Calculated properties

WC run on GaNi₂Co (P4/mmm), uniaxial strain ∥ [001]: -2% finished: DOS near EF (about ±0.2 eV) = 1.212 states/eV per atom, Fermi velocity averaged over the Fermi surface = 1.853 10⁵ m/s, spin polarization ratio near the Fermi energy = -75.66 %, maximum local spin moment = 1.359 μ_B
r²SCAN run on HgCu₂GeS₂Se₂ (C2) (remark: without LO-TO splitting) finished: maximum zone-center phonon frequency (no LO-TO splitting) = 352 cm-1
LDA run on Rb₄HCl₃ (Cmmm) finished: average electron effective mass = 0.82 m_e
SevenNet-0 (machine-learned potential) run on SnAlRe (I4mm) (remark: without LO-TO splitting) finished: maximum zone-center phonon frequency (no LO-TO splitting) = 290 cm-1
HSE06+D3(BJ) run on monoclinic NbTe₂ finished: V/N = 24 Å3/atom; vs measured: volume = 26.20 Å³/atom (diffraction)
vdW-DF2 run on Ge₃S₅Se (R3) finished: V/N = 23 Å3/atom
r2SCAN+D3(BJ) run on Na₃TeF (Pm-3m), biaxially strained by -2.4% in the (001) plane finished: calculated lowest direct bandgap = 3.493 eV
HSE12 run on NaHS (P21/m) finished: calculated band-gap energy = 4.7 eV
r²SCAN run on Ti₃HfGe₂ (I4mm) finished: V/N = 17 Å3/atom
r²SCAN run on AlGa₂PSb₂ (P3m1), uniaxial strain ∥ [1-100]: +1.5% finished: V/N = 26 Å3/atom
HISS+SOC run on Ga₂In₂S₃Te (P3m1) finished: calculated band-gap energy = 1.1 eV
PET-MAD-S 1.6 (machine-learned potential) run on GaAgFr₂F₆ (Fm-3m), +1.5% (111) biaxial strain, out-of-plane dimension fixed finished: lowest optical phonon frequency at Γ (imaginary shown as negative) = 55.94 cm-1
r²SCAN run on AlCu₂Ca (P6₃/mmc) finished: ρab (phonon-limited, 300 K) = 4.856 μΩ cm, phonon-limited electrical resistivity ρc at 300 K = 22.98 μΩ cm, total EPC strength λ = 0.280, mean free path le of conduction electrons at 300 K = 16.36 nm
r²SCAN run on NiCo₂Ge₂ (R3m), uniaxial strain ∥ [11-20]: -0.8% (remark: without LO-TO splitting) finished: maximum zone-center phonon frequency (no LO-TO splitting) = 283 cm-1
r²SCAN run on AlLaOTe₂ (Pca2₁) finished: average electron effective mass = 0.68 m_e
PBEsol run on Sn₇C (Pm), +1.8% [001]/[010] shear strain finished: DOS near EF (about ±0.2 eV) = 0.224 states/eV per atom, ΔE vs. the undeformed cell = 0.642 meV atom⁻¹, shear stress τ = 0.389 GPa
r²SCAN run on HfCdO₃ (R-3), at the lattice parameters of MgHfO₃ finished: total (electronic + ionic) dielectric constant = 11
r²SCAN run on Rh₂MgBaN₂ (P4/mmm), at the lattice parameters of CaMgRh₂N₂ (remark: without LO-TO splitting) finished: maximum zone-center phonon frequency (no LO-TO splitting) = 801 cm-1
WC run on SnSr₄Te₅ (I4/mmm), uniaxial strain ∥ [001]: +0.75% finished: V/N = 36 Å3/atom
r²SCAN run on MoRb₃O₃F₃ (R3) finished: lowest optical phonon frequency at Γ (imaginary shown as negative) = 59.65 cm-1
PET-OMat-S (machine-learned potential) run on In3Al2P3Sb2 (R3m) finished: enthalpy of formation = -0.2 eV/atom
r²SCAN run on SnSi₃Ge₄ (R3m) finished: calculated band-gap energy = 0.2 eV
evGW0@r2SCAN run on SnHfS₄ (P3m1) finished: calculated band-gap energy = 2.3 eV
MS0 run on Ni₂LaP₂ (I4/mmm) finished: DOS near EF (about ±0.2 eV) = 0.362 states/eV per atom